Calculated properties

| Crystal | Space group | System | Theory | Remark | Result | observed |
|---|---|---|---|---|---|---|
| Lu$_{4}$Pd$_{3}$ | P$\bar{3}$ | - | r²SCAN | - | formation energy from the elements -0.73 eV per atom | - |
| AuCu3-type YIn$_{3}$ | - | - | GGA-PBE | - | V/N 25.2 Å^3/atom | volume 24.33 Å³/atom (diffraction) |
| TlCuO | C2/m | - | HSE | - | calculated E$_{g}$^dir 1.82 eV | - |
| InAcI | R-3m | - | r2SCAN+rVV10 | - | formation energy from the elements -1.20 eV per atom | - |
| Cs$_{3}$BeF$_{5}$ | I4/mcm | - | r²SCAN | - | mass per unit volume 4.53 g/cm3; formation energy with respect to competing phases -1 meV atom⁻¹; E$_{coh}$ 4.35 eV per atom | - |
| ZnAlSbI | P-3m1 | - | r2SCAN+D4 | - | mass per unit volume 4.48 g/cm3; formation energy with respect to competing phases 115 meV atom⁻¹ | - |
| Sr$_{2}$HfO$_{4}$ | Pbca | - | r²SCAN | - | magnetic moment 0.00 μB/atom | - |
| CaCd$_{4}$Cl$_{10}$ | R$\bar{3}$m | - | r2SCAN+rVV10 | - | formation energy from the elements -1.69 eV per atom | - |
| Ga$_{2}$I$_{3}$ | P2$_{1}$/c | - | r2SCAN+rVV10, averaged at 300 K | - | average hole effective mass 1.24 m_e | - |
| CePa$_{3}$ | Pm$\bar{3}$m | - | GGA-PBE | - | formation energy from the elements 0.03 eV per atom | - |
| Cs$_{2}$YbCl$_{4}$(211) slab | I4/mmm | - | r2SCAN+rVV10 | - | E$_{surf}$ 0.36 J m-2 | - |
| Pb2ZnSi2O7 | P-421m | - | vdW-DF3-opt2 | - | mass per unit volume 6.27 g/cm3; formation energy with respect to competing phases -8 meV atom⁻¹ | - |
| LaMgPt | P-62m | (11-21) surface | r²SCAN | - | E$_{surf}$ 0.97 J m-2 | - |
| USb$_{2}$ (uranium diantimonide) | P4/nmm | - | r²SCAN | - | formation energy from the elements -0.55 eV per atom | formation enthalpy -0.608 eV/atom (298 K) |
| W9NiC8 | P-6m2 | (0001) surface, no spin | r²SCAN | - | E$_{surf}$ 2.60 J m-2 | - |
| RaSeS | Fmmm | - | r2SCAN+rVV10 | - | mass per unit volume 5.93 g/cm3; formation energy with respect to competing phases 49 meV atom⁻¹; E$_{coh}$ 4.02 eV per atom | - |
| GaSb with 10^20.53 zinc dopant atoms per cubic centimetre, synthesized at 700 °C with the anion share set to 1 | - | - | VASP (PBEsol with hybrid band edges) | in holes, at the solubility limit | log10 of the doping limit in cm⁻³ 20.49 | - |
| CeOs$_{2}$Si$_{2}$(001) slab | I4/mmm | alternative termination | r²SCAN | - | workfunction 2.20 eV | - |
| DyNiPt$_{3}$Al$_{5}$ | Cm | - | r²SCAN | - | V/N 15.8 Å^3/atom | - |
| β-vanadia | - | - | r2SCAN+rVV10 | - | magnetic moment 0.00 μB/atom | - |
| CaBeGe | P4/nmm | - | HSE | - | calculated energy band gap 0.00 eV | - |
| ThCr2Si2-type BaCo2As2 | I4/mmm | no spin | r²SCAN | - | formation energy from the elements -0.60 eV per atom | - |
| LaRuSi(001) slab | P4/nmm | - | RPBE | - | dissociative adsorption barrier of gas-phase H$_{2}$ (RPBE) 0.25 eV; RPBE transition-state energy for H$_{2}$ dissociation 0.25 eV; RPBE dissociative adsorption energy of H$_{2}$ (adjacent fragments) -0.21 eV | - |
| NiTh2N3 | Immm | - | r²SCAN | the magnetic order is undecided | site magnetic moment (max.) 0.48 Bohr magnetons; volume magnetization μ$_{0M}$ 0.00 T; spin polarization ratio at the Fermi energy (absolute value) 0.0 %; ferromagnetic stabilization energy relative to the lowest competing magnetic order -1 meV per magnetic atom | - |